{"formula": "Zn4Se3Te", "sg": "P3m1", "xc": "PBEsol", "calculated electronic band gap [eV]": 0.51}
{"formula": "SnPbSe2", "sg": "R-3m", "case": "-3.6% (10-10) biaxial strain, out-of-plane dimension fixed", "xc": "PBE", "lowest optical phonon frequency at Γ (imaginary shown as negative) [cm-1]": 41.51}
{"formula": "NaMnO2", "sg": "P-1", "xc": "LDA", "calculated electronic band gap [eV]": 1.33}
{"formula": "Co2NF", "sg": "P-4m2", "xc": "PBEsol", "ρ [g cm⁻³]": 6.268, "average distance from each atom to its closest neighbor [Å]": 1.837, "unit cell dimension a [Å]": 2.731, "unit-cell edge length c [Å]": 5.358, "average distance from the F site to its 4 nearest neighbors [Å]": 2.088}
{"formula": "AlBNSb", "sg": "Cm", "case": "uniaxially strained by -1.5% along [010]", "xc": "r2SCAN", "DOS near EF (about ±0.2 eV) [states/eV per atom]": 0.253, "energy difference ΔE with respect to the unstrained lattice [meV atom⁻¹]": 2.325, "uniaxial tensile stress (negative in compression) [GPa]": -2.577}
{"formula": "SbTaC2", "sg": "R3m", "xc": "PBE+D3(BJ)", "remark": "without LO-TO splitting", "highest Γ-point phonon frequency [cm-1]": 719}
{"formula": "ordered Cd0.375Zn0.625S", "sg": "P3m1", "case": "uniaxially strained by +1% along [1-100]", "xc": "HSEsol", "calculated min. direct gap [eV]": 2.191}
{"formula": "GaAlO3", "sg": "R-3c", "case": "keeping the InAlO3 lattice", "xc": "PBE", "average distance from each atom to its closest neighbor [Å]": 1.912, "average distance from the Ga site to its 3 nearest neighbors [Å]": 1.891}
{"formula": "ordered AlP0.5As0.5", "sg": "R3m", "case": "+1.5% (0001) biaxial strain", "xc": "PBEsol", "lowest optical phonon frequency at Γ (imaginary shown as negative) [cm-1]": 86.79, "average high-frequency dielectric constant": 8.990}
{"formula": "CdZnW2O8", "sg": "P2", "case": "+1.6% biaxial strain in the (100) plane", "xc": "PBEsol", "unit cell dimension a [Å]": 4.748, "lattice constant b [Å]": 5.920, "unit-cell edge length c [Å]": 5.066, "ρ [g cm⁻³]": 7.856, "average distance from each atom to its closest neighbor [Å]": 1.889, "minimum first-shell distance around Cd [Å]": 2.202}
{"formula": "NiAs-type BaO", "sg": "P6_3/mmc", "case": "uniaxially strained by -2.4% along [1-100]", "xc": "PBEsol", "energy difference ΔE with respect to the unstrained lattice [meV atom⁻¹]": 2.805, "uniaxial tensile stress (negative in compression) [GPa]": -1.746}
{"formula": "wurtzite GaN", "sg": "P63mc", "case": "-0.75% biaxial strain in the (0001) plane", "xc": "HSE06@PBE", "calculated electronic band gap [eV]": 3.26, "experiment": "unstrained GaN (P63mc): band gap 3.44 eV (direct)"}
{"formula": "hcp Cd", "sg": "P63/mmc", "case": "-4.5% biaxial strain in the (0001) plane, other dimensions held", "xc": "PET-OMAD-S (machine-learned potential)", "lowest optical phonon frequency at Γ (imaginary shown as negative) [cm-1]": 46.71}
{"formula": "MoPt", "sg": "Pm-3m", "xc": "EAM (force field)", "volume per atom [A^3/atom]": 15.9}
{"formula": "Sc3InN4", "sg": "C2/m", "xc": "MACE-MPA-0 (machine-learned potential)", "incompressibility [GPa]": 184}
{"formula": "HfTa2Fe", "sg": "P4/mmm", "xc": "PBE", "DOS near EF (about ±0.2 eV) [states/eV per atom]": 0.821, "average vF [10⁵ m/s]": 3.885, "spin polarisation of the electronic states near the Fermi level [%]": 0.29, "maximum site-projected spin moment [μ_B]": 0.849}
{"formula": "Ti4CN3", "sg": "R-3m", "case": "-3% biaxial strain in the (0001) plane", "xc": "PBEsol", "unit cell dimension a [Å]": 2.898, "unit-cell edge length c [Å]": 29.89, "ρ [g cm⁻³]": 5.623, "average distance from each atom to its closest neighbor [Å]": 2.079, "minimum first-shell distance around N [Å]": 2.074, "distance from nitrogen to the furthest atom in its first coordination sphere [Å]": 2.106}
{"formula": "PbZnS2", "sg": "P-6m2", "xc": "vdW-DF-cx", "calculated electronic band gap [eV]": 0.65}
{"formula": "ordered Ge0.9Si0.1", "sg": "R3m", "xc": "LDA", "unit cell dimension a [Å]": 3.961, "unit-cell edge length c [Å]": 48.44, "ρ [g cm⁻³]": 5.160, "average distance from each atom to its closest neighbor [Å]": 2.417, "minimum first-shell distance around Ge [Å]": 2.384, "distance from germanium to the furthest atom in its first coordination sphere [Å]": 2.440}
{"formula": "SnGe3O8", "sg": "C2", "xc": "PBE0@PBE", "calculated min. direct gap [eV]": 5.353}
{"formula": "Ga4Se3S", "sg": "P3m1", "case": "+1.2% shear strain between [11-20] and [0001]", "xc": "rev-vdW-DF2", "hole effective mass (harmonic mean over directions) [mₑ]": 0.240, "energy difference ΔE with respect to the unstrained lattice [meV atom⁻¹]": 0.092, "shear stress [GPa]": 0.112}
{"formula": "Ca2IrO4", "sg": "Cmce", "xc": "r2SCAN", "volume per atom [A^3/atom]": 12.7, "experiment": "Ca2IrO4 (P-62m): volume 11.70 Å³/atom (diffraction)"}
{"formula": "GeSiO4", "sg": "Cc", "xc": "rigid-ion Morse (force field)", "remark": "doubtful: it relaxed to a cell whose proportions differ from the given one's by over 8%", "volume per atom [A^3/atom]": 20.6}
{"formula": "Sr2TiNbO6", "sg": "P4/mmm", "case": "+3% (001) biaxial strain", "xc": "PBEsol", "lowest optical phonon frequency at Γ (imaginary shown as negative) [cm-1]": 58.53}
{"formula": "hexagonal La2O3", "case": "-2% (0001) biaxial strain", "xc": "WC", "effective mass of electrons [mₑ]": 1.27}
{"formula": "CuCl", "sg": "P4/nmm", "xc": "HSE06", "calculated min. direct gap [eV]": 2.184, "experiment": "CuCl (F-43m): band gap 3.4 eV"}
{"formula": "CaTi2SnO6", "sg": "Fm-3m", "xc": "SevenNet-l3i5 (machine-learned potential)", "heat of formation [eV atom⁻¹]": -2.62}
{"formula": "GaAlAsP", "sg": "Pm", "case": "uniaxially strained by -3% along [010]", "xc": "PBEsol", "hole effective mass (harmonic mean over directions) [mₑ]": 0.219, "energy difference ΔE with respect to the unstrained lattice [meV atom⁻¹]": 7.764, "uniaxial tensile stress (negative in compression) [GPa]": -3.842}
{"formula": "Hf2NbCN2", "sg": "I4mm", "xc": "PBEsol", "unit cell dimension a [Å]": 3.171, "unit-cell edge length c [Å]": 13.51, "ρ [g cm⁻³]": 11.98, "average distance from each atom to its closest neighbor [Å]": 2.217}
{"formula": "TiVO4", "sg": "Pc", "xc": "PBE", "DOS near EF (about ±0.4 eV) [states/eV per atom]": 0.346, "spin polarisation of the electronic states near the Fermi level [%]": 90.04, "maximum site-projected spin moment [μ_B]": 0.965}
{"formula": "Cd2Mn2SeTe3", "sg": "Cm", "xc": "PBEsol", "maximum site-projected spin moment [μ_B]": 4.158}
{"formula": "HfMoCN", "sg": "P3m1", "xc": "PET-OMat-S (machine-learned potential)", "remark": "without LO-TO splitting", "highest Γ-point phonon frequency [cm-1]": 728}